| Crystal | Symmetry | Case | experiment | Functional | Remark | Volume per atom [Å3/atom] |
|---|---|---|---|---|---|---|
| intermetallic NbTa2Fe3 | P4/mmm | - | - | DFT-LDA | - | 13.5 |
| iron cobalt platinum nitride (FeCo2PtN) | P4/mmm | biaxially strained by -2% in the (001) plane | - | GGA-PBEsol | - | 10.4 |
| intermetallic CoPt | P-3m1 | - | CoPt (P4/mmm): volume = 13.34 Å³/atom (diffraction) | SevenNet-l3i5 (machine-learned potential) | doubtful: it relaxed to a cell whose proportions differ from the given one's by over 8% | 14.0 |
| MgMoF6 | P-31c | +1.6% biaxial strain in the (0001) plane | - | HSE06 hybrid DFT | - | 13.6 |